Compound, Space group, Case, Functional, Néel temperature by the fit to orders [K], measured
KNiF4, Cmcm, transition: Néel, "r²SCAN+U fit to orders, Monte Carlo", 99, -
CoF3 (cobalt(III) fluoride), C2/c, -, "r²SCAN+U fit to orders, Monte Carlo", 372, CoF3 (R-3c): Néel temperature 460 K
Tl2MnPdF6, P4/mmm, -, "r²SCAN+U fit to orders, Monte Carlo", 577, -
CoMn(SeO3)2, P2_1/c, transition: Néel, "r²SCAN+U fit to orders, Monte Carlo", 36, -